Calculated properties

| crystal | space group | system | theory | remark | result | experiment |
|---|---|---|---|---|---|---|
| YSc<sub>2</sub>In<sub>2</sub>N<sub>5</sub> | Immm | (100)-plane biaxial strain: -1% | PBEsol | - | theoretical bandgap 1.19 eV | - |
| HfTiO4 | P21/c | -1% uniaxial strain along [100] | optB88-vdW | - | theoretical smallest direct gap 2.164 eV | - |
| Nb<sub>4</sub>AlN<sub>5</sub> | C2/m | -3% biaxial (100) strain at constant perpendicular cell length | r²SCAN | - | density of states N(E) averaged over approximately E<sub>F</sub> ± 0.2 eV 0.322 states/eV per atom; strain energy per atom 36.40 meV/atom; avg. in-plane stress (+ = tension) -20.30 GPa | - |
| Ni<sub>3</sub>Pd | P-6m2 | - | PBEsol | - | total magnetic moment per atom 0.62 μB/atom | Ni0.75Pd0.25 (alloy, Fm-3m): saturation moment per atom 0.59 μB |
| ZrN | P6<sub>3</sub>/mmc | (10-10)-plane biaxial strain: +2.25% | PET-OMat-S (machine-learned potential) | - | lowest ω<sub>opt</sub>(Γ) (< 0 if imaginary) 145.3 cm-1 | - |
| CuAu-ordered Ga<sub>2</sub>PAs | - | (001)-plane biaxial strain: -2% | GFN1-xTB (tight binding) | - | average volume per atom 22.7 A^3/atom | - |
| AlBN<sub>2</sub> | P3m1 | +4.5% biaxial (0001) strain at constant perpendicular cell length | PBEsol | - | lowest ω<sub>opt</sub>(Γ) (< 0 if imaginary) 290.5 cm-1; mean clamped-ion dielectric constant 5.063 | - |
| TaWC<sub>2</sub> | P4/mmm | - | LDA | - | density of states N(E) averaged over approximately E<sub>F</sub> ± 0.2 eV 0.411 states/eV per atom; mean Fermi velocity ⟨v<sub>F</sub>⟩ 8.085 10⁵ m/s | - |
| In<sub>2</sub>Al<sub>3</sub>PSb<sub>4</sub> | R3m | - | rSCAN | doubtful | density of states N(E) averaged over approximately E<sub>F</sub> ± 0.2 eV 0.019 states/eV per atom | - |
| Mn2SSe | P-6m2 | +1% uniaxial strain along [1-100] | SevenNet-l3i5 (machine-learned potential) | doubtful: it relaxed to a cell whose proportions differ from the given one's by over 8% | average volume per atom 18.1 A^3/atom | - |
| CrBSnO<sub>5</sub> | P3<sub>1</sub>21 | - | r²SCAN | - | maximum local spin moment 1.060 Bohr magnetons | - |
| BaAg<sub>2</sub>SnS<sub>4</sub> | I222 | - | PBE | - | theoretical smallest direct gap 0.983 eV | - |